DFT results

HfZrZn, (110)-oriented film, thickness: approx. 9 Å | PBEsol | lattice constant a 4.558 angstrom | b lattice parameter 11.19 angstrom | mean nearest-neighbour (NN) spacing 2.809 angstrom | thickness d from the bottommost to the topmost atom 7.015 angstrom
γ′-NbCo3, (111) surface, film thickness 8.3 Å | PBE (remark: doubtful: it includes the strain energy of another functional's geometry) | specific surface energy 2.61 J/m^2
stishovite (SiO2) [P42/mnm, No. 136], (110) surface, film thickness 11.9 Å | rVV10 (remark: doubtful: it includes the strain energy of another functional's geometry) | specific surface energy 1.39 J/m^2 [experiment: SiO2 (amorphous, fused silica): mean surface energy = 0.3 J/m² (approximate, solid-vapour)]
CdZnTe2 [I-42d, No. 122], (110) surface, film thickness 6.7 Å | PBEsol | specific surface energy 0.32 J/m^2
CrB-type CaSi, Ge replacing Si (GeSi), on 1 of 16 sublattice sites | r2SCAN (remark: doubtful: it includes the strain energy of another functional's geometry) | substitutional energy -0.28 eV
RuCuAl2 [P4/mmm, No. 123], Si replacing Al (SiAl), on 1 of 16 sublattice sites | LDA (remark: doubtful: it includes the strain energy of another functional's geometry) | substitutional energy 0.48 eV
Pt6TiSi2 [P3, No. 143], Zn replacing Si (ZnSi) (site 1 of 2), on 1 of 6 sublattice sites | PET-OMat-S (machine-learned potential) | substitutional energy 0.34 eV
In2GaN3 [Cmc21, No. 36] | PET-OMAD-S (machine-learned potential) | ΔE_f -0.20 eV per atom
Mg2ZnO3 [P-3m1], neutral H interstitial, 48-atom cell, from the pure elements | r2SCAN | defect formation energy 3.45 eV
alpha-quartz GeO2 [P3221], (0001) surface, 7.7 Å film | LDA | CBM depth below vacuum 5.89 eV
InGaPAs [Cm, No. 8], (010) surface, film thickness 8.1 Å | PBE | IP 5.04 eV
Ge-III, (001) surface, 8.9 Å layer with hydrogen surface passivation | LDA | IP 4.77 eV
Na2LiAlH6 [Fm-3m] | r2SCAN | lattice constant a 7.264 angstrom [experiment: a = 7.406 Å (cubic elpasolite, powder, synchrotron XRD)]
Ga2TeSe, free-standing 2D crystal | PBE (remark: doubtful) | CBM depth below vacuum 4.35 eV
RhNiAs [P4/nmm], neutral Ni vacancy, 24-atom cell | PBEsol | average displacement of first-nearest-neighbor atoms away from the defect site -0.039 angstrom | largest displacement of a host atom 0.062 angstrom
AuGa [Pnma, No. 62], (001) surface, film thickness 9.5 Å | PBE | DOS within ~0.2 eV of E_F 0.365 states/eV per atom
Co, (0001)-oriented film, thickness ≈ 14 Å, Ir substituted for the outermost Co | PBE | DOS within ~0.2 eV of E_F 1.032 states/eV per atom | spin polarization near the Fermi level -34.29 % | maximum spin magnetic moment on a single atom 1.729 μ_B
SnGe [Pmma, No. 51], (001) surface, 12.5 Å layer with hydrogen surface passivation | rVV10 (remark: doubtful) | DOS within ~0.2 eV of E_F 0.072 states/eV per atom
TiW3Al2C2 [P3m1, No. 156], Ta replacing W (TaW) (site 2 of 3), on 1 of 12 sublattice sites | r2SCAN | substitutional energy -1.23 eV
AlN [F-43m], (110) surface, 6.2 Å film | PBE0@PBE | calculated bandgap energy 4.50 eV [experiment: bulk AlN (zincblende, F-43m): band gap = 5.34 eV]
LaCuOS [P4/nmm, No. 129], Te replacing S (TeS), on 1 of 8 sublattice sites | PET-OMat-S (machine-learned potential) | substitutional energy 0.83 eV
t-Te, (10-11) surface, film thickness 14.8 Å | PBE | vacuum work function 4.55 eV [experiment: Te (P3121): work function = 4.73 eV (approximate, photoelectric threshold)]
TaW2N3 [P-6m2, No. 187], (11-20) surface, film thickness 5.8 Å | PBE | specific surface energy 1.93 J/m^2
ScInO3 [C2/m] | PBE | mean atomic volume 12.9 Å3/atom